IrSi (space group Pm-3m, no. 221) was studied in DFT (PBE), where its density equals 13.49 g/cm³, its mean distance to the nearest neighbour equals 2.602 Å, its lattice constant a equals 3.004 Å and its mean distance from the Si site to its 8 nearest neighbours equals 2.602 Å. As measured, IrSi (Pnma) has a density of 13.1 g/cm³.
NiFe (space group P4/nmm, no. 129) (started as P4/nmm) was studied in DFT-LDA, where its magnetic moment equals 1.48 μB/atom. In the lab, Fe0.5Ni0.5 (alloy, Fm-3m) shows a saturation moment per atom of 1.69 μB (experimental value quoted from Swartzendruber et al.).
Within DFT (PBEsol), Li5NCl2 (space group R-3m, no. 166) (remark: without LO-TO splitting) is found to have a highest zone-center phonon of 658 cm-1.
Ga3PSb2 (space group I-4m2) was studied in r2SCAN meta-GGA (remark: doubtful: it includes the strain energy of another functional's geometry), where its formation energy equals -0.26 eV/atom.
Within PBE0@PBE, InGa2AlO6 (space group Cm, no. 8) is found to have a theoretical band gap of 4.51 eV.
KBiZr2O6 (space group C2/m, no. 12) (+1.5% biaxial strain in the (010) plane) was studied in r2SCAN meta-GGA, where its theoretical band gap equals 3.22 eV.
ordered Cs0.6Na0.4Br (space group I4/mmm, no. 139) was studied in DFT (PBE), where its formation energy equals -1.69 eV/atom.
WMoN2 (space group P-3m1) was studied in r2SCAN meta-GGA (remark: doubtful: the cells may differ in a second way, such as a distortion that only some of them made, so their differences needn't come from the stated change), where its density of states within about 0.4 eV of the Fermi level equals 0.453 states/eV per atom and its energy relative to the Cm order equals 26.11 meV/atom.
Within DFT (PBE), Ti2NbCN2 (space group P3m1, no. 156) is found to have a density of states within about 0.2 eV of the Fermi level of 0.376 states/eV per atom.
Within PET-OMat-S (machine-learned potential), TaMoCo6 (space group P-6m2, no. 187) (-1.5% biaxial strain in the (0001) plane) is found to have a volume of 11.5 Å³/atom.
Within DFT (PBEsol), Ga3NPSb (space group P3m1, no. 156) is found to have a density of 5.327 g/cm³, a mean distance to the nearest neighbour of 2.204 Å, a lattice constant a of 3.754 Å, a lattice constant c of 9.604 Å and a mean distance from the Ga site to its first shell of neighbours of 2.235 Å.
Within DFT-LDA, ordered AlSe0.75S0.25 (space group P3m1, no. 156) is found to have a hole mass (harmonic mean over directions) of 0.428 m_e.
Within MACE-MPA-0 (machine-learned potential), Co4HfTiGe4 (space group Cmmm, no. 65) is found to have a volume of 14.4 Å³/atom.
Within PET-OMat-S (machine-learned potential), MnFe2Pd2Ni7 (space group P4mm, no. 99) (-1% biaxial strain in the (001) plane) is found to have a volume of 11.9 Å³/atom.
Within PBE+D3, RbC8 (space group P6/mmm, no. 191) (-1% biaxial strain in the (0001) plane) is found to have a volume of 13.5 Å³/atom.
Within PBE+SOC, SnGe (space group F-43m) is found to have a density of states within about 0.2 eV of the Fermi level of 0.059 states/eV per atom.